Calculated properties

Calculations on Ba1 O6 Ru2 (F222, #22) with a study of an altermagnet's splitting in HSE06 (with r²SCAN's k-mesh correction) yield a mean AM spin splitting at the HSE06 level of 0.036 eV.
Calculations on Li5CuO3 (Immm) with r²SCANh yield a computed bandgap energy of 3.87 eV.
Calculations on Ba2 Cr1 F6 (I4/mmm, #139) with r2SCAN yield a crystal density of 5.25 g/cm^3, a crystal binding energy relative to isolated atoms of 5.10 eV per atom and a density of states at the Fermi level of 0.078 per eV per atom.
Calculations on K1 Sr2 Tl1 (Fm-3m, #225) with HSE06 yield a computed bandgap energy of 0.21 eV.
Calculations on GaNbTe (I4/mmm) with r2SCAN yield an E_form of -0.33 eV per atom.
With r²SCAN+rVV10, we obtain for TlBF4 (C2/c) a K_0 of 29 GPa. As measured, TlBF4 (Pnma) has a bulk modulus of 16.8 GPa.
With r²SCAN+rVV10, we obtain for RbAuSe (Cmcm) a volume per atom of 31.3 Å^3/atom. As measured, it has a volume of 31.76 Å³/atom (diffraction).
With r2SCAN, we obtain for Ge1 Y3 (Cmcm, #63) a site magnetic moment (max.) of 0.25 Bohr magnetons, a spontaneous magnetization of 0.00 T, an absolute DOS spin polarization at E_F of 0.0 % and a magnetic energy difference ΔE = E_other − E_FM (lowest-energy other order) of -27 meV per magnetic atom.
With PBE, we obtain for C7 Ta3 Zr5 (Cm, #8) a crystal density of 9.21 g/cm^3, a ΔE vs. competing phases of 15 meV/atom, a crystal binding energy relative to isolated atoms of 8.14 eV per atom and a density of states at the Fermi level of 0.25 per eV per atom.
Calculations on ordered Rb0.5K0.5NbO3 (P4mm, #99) with r2SCAN yield a volume per atom of 13.4 Å^3/atom.
Calculations on B1 Li8 Sn1 (I4/mmm, #139) with PBE yield a volume per atom of 17.3 Å^3/atom.
With a Pourbaix diagram (r²SCAN, with tabulated energies of ions and oxides), we obtain for cinnabar HgTe (P3121, #152) a highest atomic fraction in aqueous or gaseous species (excluding O and H atoms) at pH 7 over the potential range −0.7 to 0.7 V of 50 %, a volume ratio of oxygen-containing solid products to the parent phase at its least stable potential between −0.7 and 0.7 V at pH 7 of 0.0 and a maximum Pourbaix decomposition energy at pH 7 from −0.7 to 0.7 V of 0.41 eV per atom.
With PBEsol, we obtain for Cu1 Ge1 Yb1 (P63/mmc, #194) an energy to promote an f electron to empty band states (Hubbard-I limit) of 6.0 eV.
With r2SCAN, we obtain for Ca3 Lu1 Si6 (Amm2, #38) a computed bandgap energy of 0.00 eV.
Calculations on B4 Rh1 Ta5 (P4/mnc, #128) with PBE yield a net magnetization of 0.00 μ_B/atom.
Calculations on Br1 La1 O1 (P4/nmm, #129) with r2SCAN yield a crystal density of 5.95 g/cm^3, a ΔE vs. competing phases of -161 meV/atom and a crystal binding energy relative to isolated atoms of 6.00 eV per atom. In the lab, it shows a density of 6.11 g/cm³ (PbFCl type, X-ray density from lattice constants, X-ray diffraction).
Calculations on Cl3 Rb1 Ti1 (C2/c, #15) with r²SCAN+U+rVV10 yield an E_form of -2.08 eV per atom. When Cl3 Rb1 Ti1 (phase not stated) is measured, the formation enthalpy is -246.6 kcal/mol.
Calculations on Au1 Cl2 Cs1 (Amm2, #38) with the learned potential PET-MAD, at its own relaxed structure and not DFT's yield an equilibrium volume predicted by a machine-learned interatomic potential of 33.59 Å^3/atom, a ΔE_f (MLIP-only relaxation) of -1.268 eV per atom and an energy above hull after MLIP-only relaxation of 96 meV/atom.
Calculations on W2MnB6 (Cmcm) with PBE yield a crystal density of 9.90 g/cm^3, a ΔE vs. competing phases of 72 meV/atom, a crystal binding energy relative to isolated atoms of 6.76 eV per atom and a density of states at the Fermi level of 0.33 per eV per atom.
With r2SCAN, we obtain for Ca2 Li1 Si1 (P63/mmc, #194) a volume per atom of 24.0 Å^3/atom.
Calculations on Fe6 Sc2 Y1 (I41/amd, #141) with r2SCAN yield a volume per atom of 15.3 Å^3/atom.
With HSE06+D3, we obtain for I1 S1 Sc1 (Pmmn, #59) a computed minimum vertical gap between the valence and conduction bands of 2.57 eV, a crystal density of 4.06 g/cm^3 and a ΔE vs. competing phases of -4 meV/atom.
With PBE, we obtain for Np1 Rh3 Sn2 (P6/mmm, #191) a crystal density of 10.87 g/cm^3, a ΔE vs. competing phases of 128 meV/atom, a crystal binding energy relative to isolated atoms of 5.07 eV per atom and a density of states at the Fermi level of 1.08 per eV per atom.
Calculations on Ca2 Fe3 O8 (C2/m, #12) with r2SCAN yield a computed bandgap energy of 0.53 eV.
Calculations on arsenopyrite-type RuSbTe with r²SCAN+rVV10 yield a crystal density of 8.80 g/cm^3 and a crystal binding energy relative to isolated atoms of 4.37 eV per atom. Experimentally, RuSbTe (P21/c) has a density of 8.87 g/cm³ (arsenopyrite type, 298 K, X-ray density).
Calculations on B4 Mg3 (P6/mmm, #191) with r2SCAN yield a crystal density of 2.38 g/cm^3, a ΔE vs. competing phases of 31 meV/atom, a crystal binding energy relative to isolated atoms of 4.40 eV per atom and a density of states at the Fermi level of 0.19 per eV per atom.
Calculations on Ba5 Mn2 O9 (Imm2, #44) with r²SCAN+U yield a computed bandgap energy of 2.17 eV.
With r2SCAN, we obtain for ZnNi2O4 (Fd-3m) a net magnetization of 0.29 μ_B/atom.
Calculations on C1 Co2 Mg1 Ni1 (P4/mmm, #123) with r2SCAN yield a net magnetization of 0.00 μ_B/atom.
With r2SCAN, we obtain for Ga1 Mn2 Rh1 (Pmmn, #59) a crystal density of 8.28 g/cm^3, a ΔE vs. competing phases of 43 meV/atom, a crystal binding energy relative to isolated atoms of 4.07 eV per atom and a density of states at the Fermi level of 0.39 per eV per atom.
Calculations on V2ReBr8 (P2) with r²SCAN+U yield a volume per atom of 28.2 Å^3/atom.
Calculations on Ba2 Cl1 Cu1 O2 (R-3m, #166) with PBE yield an E_form of -2.16 eV per atom.